DFT results

We ran rSCAN on In2SbAs (I-42d) (remark: doubtful: it includes the strain energy of another functional's geometry) and found that its formation energy is -0.30 eV per atom. When Y5SbBi4 (Immm) is calculated with DFT-r2SCAN, the density of states within about 0.2 eV of the Fermi level is 0.112 states/eV per atom. When AlHg2 (P63mc) is calculated with DFT-r2SCAN, the density is 10.39 g/cm³, the mean distance to the nearest neighbour is 2.797 Å, the lattice constant a is 4.372 Å, the lattice constant c is 8.264 Å and the mean distance from the Hg site to its first shell of neighbours is 3.258 Å. When CdMnP (P4/nmm) is calculated with DFT (LDA) (remark: doubtful: it includes the strain energy of another functional's geometry), the formation energy is -0.02 eV per atom. We ran DFT (LDA) on IrPSe (P213) and found that its bulk modulus is 203 GPa. When AlGaIn2Sb4 (Pmm2) is calculated with DFT-r2SCAN, the lowest optical phonon at the zone centre (negative if imaginary) is 37.88 cm⁻¹, the mean lattice thermal conductivity at 300 K is 12.38 W/(m K) and the mean lattice thermal conductivity at 300 K with a single isotope of each element is 12.49 W/(m K). We ran PBEsol+SOC on MoNbSe3Te (P3m1) and found that its calculated band gap is 0.00 eV. We ran DFT (LDA) on davemaoite (calcium metasilicate) (Pm-3m) (+2% uniaxial strain parallel to [001]) and found that its energy relative to the unstrained cell is 3.242 meV/atom and its uniaxial stress, positive in tension is 5.751 GPa. Measurements on CdGa2Se4 (I-4) find a volume of 25.28 Å³/atom (diffraction). We ran DFT-r2SCAN on cadmium gallium selenide (P-42m) and found that its volume is 26.1 Å³ per atom. When Pb2CsRbAs2 (C2/m) is calculated with DFT-PBEsol (remark: doubtful: it relaxed to a cell whose proportions differ from the given one's by over 8%), the lowest optical phonon at the zone centre (negative if imaginary) is 31.86 cm⁻¹. When GeSiC2 (P-4m2) (at p = 8 GPa) is calculated with DFT-HSE06, the calculated band gap is 2.30 eV. When Heusler GaCo2Ta (-2.4% equibiaxial strain in (001)) is calculated with WC, the net magnetic moment is 0.45 μB per atom. Measurements on Mn2YSi2 (I4/mmm) find an ordered moment of 2.4 μB (for Mn). When Mn2YSi2 (Fmmm) is calculated with DFT (LDA), the density of states within about 0.4 eV of the Fermi level is 0.691 states/eV per atom, the spin polarisation near the Fermi level is -3.09 % and the largest spin moment on one atom is 1.802 μB. We ran DFT-HSE06 on TiAgGa2 (P4/mmm) (on the lattice of ZrAgGa2) (remark: without LO-TO splitting) and found that its highest zone-center phonon frequency is 204 cm⁻¹. We ran DFT-r2SCAN on GeB2ZrS3O3 (P1) (remark: without LO-TO splitting) and found that its highest zone-center phonon frequency is 1315 cm⁻¹. We ran B1WC on Mg5SSe4 (Immm) (+1.2% uniaxial strain parallel to [010]) and found that its calculated smallest direct gap is 2.853 eV. As measured, HfO2 (P21/c) has a = 5.117, b = 5.175, c = 5.291 Å (on the paper's own axes). As measured, HfO2 (monoclinic, baddeleyite type, P21/c) at ambient pressure has a density of 10.108 g/cm³ (298 K, X-ray density). We ran DFT-r2SCAN on m-hafnia (at p = 4 GPa) and found that its lattice constant a is 5.066 Å, its lattice constant b is 5.179 Å, its lattice constant c is 5.225 Å, its density is 10.33 g/cm³, its mean distance to the nearest neighbour is 2.066 Å and its shortest distance from O to its first shell of neighbours is 2.037 Å. When MoZrTe4 (Pmmn) is calculated with DFT-HSE06, the density of states within about 0.4 eV of the Fermi level is 0.402 states/eV per atom. We ran DFT-PBEsol on BeHF (I212121) and found that its lowest optical phonon at the zone centre (negative if imaginary) is 126.1 cm⁻¹, its mean electronic relative permittivity is 2.162 and its long-wavelength refractive index (mean over directions) is 1.470. We ran DFT-r2SCAN on VWSiN (Pmm2) and found that its density of states within about 0.2 eV of the Fermi level is 0.516 states/eV per atom, its mean Fermi velocity is 2.970 10⁵ m/s, its Drude plasma energy (mean over directions) is 3.441 eV and its resistivity times mean free path, ρλ (mean over directions) is 15.68 10⁻¹⁶ Ω m². We ran DFT-r2SCAN on InCa2KCl6 (R3) (cell parameters taken from KCa2InBr6) and found that its mean distance to the nearest neighbour is 2.872 Å and its mean distance from the Cl site to its first shell of neighbours is 3.000 Å. We ran DFT-PBEsol on AgMnCdAlO4 (I-4) and found that its energy of mixing from AgCd2AlO4 and AgMn2AlO4 in the I-42m structure is -14.42 meV/atom and its Poisson's ratio (Hill average) is 0.440. When V2CdMgO7 (C2) is calculated with DFT-r2SCAN, the mean distance from Cd to its 6 nearest neighbours is 2.363 Å and the mean distance from Mg to its 6 nearest neighbours is 2.100 Å. When beta-RuP4 (P-1) is calculated with r2SCAN+D3(BJ)-ATM, the formation energy is -0.56 eV per atom.